First-principles data

* Co, (0001) film, about 12 Å thick: DFT (PBE) electronic density of states near the Fermi level (within about 0.2 eV) 0.822 states/eV per atom, spin polarisation near the Fermi level -63.65 %, maximum site-projected spin moment 1.703 μB
* brookite TiO2 [Pbca]: DFT (PBE) average volume per atom 11.0 Å3/atom [experimental value: volume = 10.72 Å³/atom (diffraction)]
* rhombohedral Bi$_2$O$_3$ [R$\bar{3}$c], (0001) slab, 6.9 Å thick: DFT (r2SCAN) electron affinity χ 1.71 eV
* cubic CuNi$_3$ [Pm$\bar{3}$m]: DFT (PBE) mass per unit volume 8.943 g/cm^3, average nearest-neighbor distance 2.506 Å, a-axis length 3.543 Å, average bond length from Ni to its 12 closest atoms 2.506 Å, average bond length from Cu to its 12 closest atoms 2.506 Å
* orthorhombic Cd$_3$SeTe$_2$ [Imm2], (010) slab, 13.8 Å thick: PET-MAD-S 1.6 (machine-learned potential) surface energy per unit area 0.27 J/m2
* monoclinic InGa$_5$Te$_6$ [Cm], free-standing 2D crystal, 2 layers thick: DFT (LDA) electron affinity χ 4.26 eV
* rh-In$_2$O$_3$, (0001) slab, 9.8 Å thick: PBE+D3 electron affinity χ 5.08 eV [experimental value: In2O3 (Ia-3): electron affinity = 4.3 eV]
* MnP-type PdSi [Pnma], (001) surface, 15.4 Å film: WC surface energy per unit area 1.88 J/m2